Ti₂NbSiGe₅ (C2) | DFT (r2SCAN) | volume per atom: 15.6 Å3/atom
IrSn₂ (Fm3̄m), +1.5% biaxial strain in the (110) plane | PET-MAD-S 1.6 (machine-learned potential) | volume per atom: 21.8 Å3/atom; vs expt.: unstrained IrSn2 (Fm-3m): volume 21.22 Å³/atom (diffraction)
Tl₂PdF₃I (Amm2) | SevenNet-l3i5 (machine-learned potential) | volume per atom: 23.6 Å3/atom
TaMnRh₆ (P4/mmm) | SevenNet-l3i5 (machine-learned potential) | volume per atom: 14.5 Å3/atom
MgAg2SnSe4 (I-42m) | hybrid DFT (HSE06) | volume per atom: 27.6 Å3/atom
YLu₅Ru₄Ni₂ (I4/mmm) | hybrid DFT (HSE06) | volume per atom: 18.4 Å3/atom
calcium disulphide (P3̄m1) | vdW-DF-C09 | volume per atom: 22.2 Å3/atom
C4H4GaI3N2 (P-1), +0.8% biaxial strain in the (001) plane | rVV10 | volume per atom: 19.3 Å3/atom; vs expt.: unstrained C4H4GaI3N2 (P-1): volume 19.56 Å³/atom (123 K, diffraction)
LuGaB₂O₆ (R3̄), -3% biaxial strain in the (0001) plane | DFT-PBEsol | volume per atom: 9.6 Å3/atom
polonium (P3₂21) | DFT-PBEsol | volume per atom: 36.1 Å3/atom; vs expt.: Po (Pm-3m): volume 37.43 Å³/atom (283 K, diffraction)
PtPdCuGa (P4mm) | PET-OMAD-S (machine-learned potential) | volume per atom: 13.7 Å3/atom
CdTiBr₆ (R3̄) | DFT (r2SCAN) | volume per atom: 28.3 Å3/atom
C₆H₉N₅Pd (P1̄), at 8 GPa | HSE06+D3(BJ) | volume per atom: 7.7 Å3/atom; vs expt.: C6H9N5Pd (P-1) at ambient pressure: volume 10.02 Å³/atom (150 K, diffraction)
FeCo₃Ni₃ (P6₃/m) | DFT-PBEsol | volume per atom: 10.5 Å3/atom
Cd₃Zn₂Te₅ (Cm), +1.6% biaxial strain in the (100) plane | DFT-PBEsol | volume per atom: 31.8 Å3/atom
RhPt2Cu4Ni (I4/mmm), -1% biaxial strain in the (001) plane | hybrid DFT (HSE06) | volume per atom: 12.8 Å3/atom
VMn4Mo5 (P4/mmm) | hybrid DFT (HSE06) | volume per atom: 13.2 Å3/atom
cubic tin(IV) oxide (Pa3̄) | hybrid DFT (HSE06) | volume per atom: 11.0 Å3/atom; vs expt.: SnO2 (P42/mnm): volume 11.91 Å³/atom (diffraction)
PdGeS₂Se (C2/m), +1.5% biaxial strain in the (010) plane | r2SCAN+rVV10 | volume per atom: 23.0 Å3/atom
Pt₄Au₂Ag₃ (C2/m) | DFT (r2SCAN) | volume per atom: 16.3 Å3/atom
Pb₃SnSeTe₂S (C2) | DFT (r2SCAN) | volume per atom: 31.5 Å3/atom
Ti6NbAl5 (Cmmm), +2.4% biaxial strain in the (010) plane | DFT-PBEsol | volume per atom: 16.5 Å3/atom
FrCs₃H₄O₄ (P1), P1 order with 40% unlike pairs | DFT (r2SCAN) | volume per atom: 18.9 Å3/atom
Mg₃CdZn₃O₇ (R3m), -2.4% biaxial strain in the (0001) plane | DFT (r2SCAN) | volume per atom: 12.0 Å3/atom